Simulation summary

Experimentally, CaGa2P2 (P63/mmc) has a density of 3.853 g/cm³ (hexagonal, single crystal, 200 K, X-ray density). At the HSE06 level, CaGa2P2 (P63/mmc) shows a computed minimum direct energy gap of 1.55 eV, a bandgap calculated with spin–orbit coupling (SOC) of 0.80 eV, a mass density of 3.80 g/cc and an energy above the lowest-energy combination of other phases of -32 meV atom⁻¹. According to r²SCAN+rVV10, TlLaTe2 (R-3m) has a computed minimum direct energy gap of 1.99 eV. At the HSE06 level, orthorhombic BeSiN2 (Pna21) shows a computed minimum direct energy gap of 6.68 eV. At the HSE06 level, Rb2Pb2Se3 (C2/c) shows a computed minimum direct energy gap of 1.56 eV. Measurements on La4Ti3O12 (R-3) find a band gap of 3.9 eV (powder, diffuse reflectance). According to HSE06, La4Ti3O12 (R-3) has a computed minimum direct energy gap of 4.56 eV. According to HSE06, BaB2Se6 (Cmce) has a computed minimum direct energy gap of 2.63 eV. At the HSE06 level, chalcopyrite-type LiPN2 shows a computed minimum direct energy gap of 6.04 eV. Experimentally, Bi2TeSe2 (alloy, R-3m) has a band gap of 0.25 eV (ARPES at 10-80 K). At the HSE06 level, tetradymite-type Bi2TeSe2 shows a computed minimum direct energy gap of 1.25 eV. According to HSE06, YSbSe3 (R3m) has a computed minimum direct energy gap of 1.29 eV and a bandgap calculated with spin–orbit coupling (SOC) of 1.06 eV. At the HSE06 level, Cu2C5NH12Br3 (P-1) shows a computed minimum direct energy gap of 3.73 eV and a bandgap calculated with spin–orbit coupling (SOC) of 3.70 eV. At the HSE06 level, Bi5CuS8 (C2/m) shows a computed minimum direct energy gap of 0.49 eV and a bandgap calculated with spin–orbit coupling (SOC) of 0.19 eV. At the HSE06 level, K2SnTe3 (Cmce) shows a computed minimum direct energy gap of 1.76 eV, a bandgap calculated with spin–orbit coupling (SOC) of 1.58 eV, a mass density of 4.30 g/cc and an energy above the lowest-energy combination of other phases of -2 meV atom⁻¹. At the HSE06 level, ordered InTe0.5Se0.5 (R3m) shows a computed minimum direct energy gap of 0.98 eV and a bandgap calculated with spin–orbit coupling (SOC) of 0.88 eV. At the r²SCAN+U level, Y3MoO6 (R-3) shows a computed minimum direct energy gap of 3.39 eV and a bandgap calculated with spin–orbit coupling (SOC) of 3.35 eV. According to HSE06, Li3La2(BO3)3 (P21/c) has a computed minimum direct energy gap of 6.70 eV and a bandgap calculated with spin–orbit coupling (SOC) of 6.70 eV. When AgF2 (alpha-AgF2, Pbca) is measured, the band gap is 2.2 eV (ceramic, spectroscopic ellipsometry). According to HSE06, silver(II) fluoride (Pbcn) has a computed minimum direct energy gap of 2.61 eV and a bandgap calculated with spin–orbit coupling (SOC) of 2.54 eV. According to HSE06, La10Se19 (P4_2/n) has a computed minimum direct energy gap of 1.17 eV and a bandgap calculated with spin–orbit coupling (SOC) of 1.04 eV. At the HSE06 level, ZnBeO2 (I-42d) shows a computed minimum direct energy gap of 4.60 eV. According to HSE06, Tl2CuNbS4 (C2/c) has a computed minimum direct energy gap of 2.77 eV and a bandgap calculated with spin–orbit coupling (SOC) of 2.47 eV. When MgZnO2 (alloy, P63mc) is measured, the band gap is 4.5 eV (film). According to HSE06, MgZnO2 (P3m1) has a computed minimum direct energy gap of 3.56 eV. At the HSE06 level, K2ZnSnSe4 (I-42m) shows a computed minimum direct energy gap of 2.81 eV, a bandgap calculated with spin–orbit coupling (SOC) of 2.67 eV, a mass density of 4.27 g/cc and an energy above the lowest-energy combination of other phases of 16 meV atom⁻¹. At the HSE06 level, CaY2O4 (Pnma) shows a computed minimum direct energy gap of 5.38 eV, a mass density of 4.84 g/cc and an energy above the lowest-energy combination of other phases of 69 meV atom⁻¹. At the HSE06 level, RbSb2Se4 (P-1) shows a computed minimum direct energy gap of 1.98 eV and a bandgap calculated with spin–orbit coupling (SOC) of 1.57 eV. At the HSE06 level, RbCu2I3 (Pnma) shows a computed minimum direct energy gap of 3.59 eV and a bandgap calculated with spin–orbit coupling (SOC) of 3.38 eV. At the HSE06 level, Cs2SnTe5 (I4/mcm) shows a computed minimum direct energy gap of 1.26 eV and a bandgap calculated with spin–orbit coupling (SOC) of 1.18 eV. At the HSE06 level, ScNbN2 (P6_3/mmc) shows a computed minimum direct energy gap of 0.42 eV and a bandgap calculated with spin–orbit coupling (SOC) of 0.37 eV. At the HSE06 level, Mg3In2O6 (Pmc2_1) shows a computed minimum direct energy gap of 3.68 eV. At the HSE06 level, CdGaSbS (R3m) shows a computed minimum direct energy gap of 0.91 eV. According to HSE06, Cu2GeTeS2 (Cc) has a computed minimum direct energy gap of 0.51 eV. Experimentally, BaZn2As2 (tetragonal ThCr2Si2-type (beta), I4/mmm) has a band gap of 0.23 eV (ceramic, four-probe dc conductivity). According to HSE06, alpha-BaZn2As2 (Pnma) has a computed minimum direct energy gap of 0.73 eV and a bandgap calculated with spin–orbit coupling (SOC) of 0.66 eV. According to HSE06, YMoN3 (Pna2_1) has a computed minimum direct energy gap of 2.20 eV and a bandgap calculated with spin–orbit coupling (SOC) of 2.08 eV. According to HSE06, Tl4Si5O12 (C2/c) has a computed minimum direct energy gap of 4.16 eV.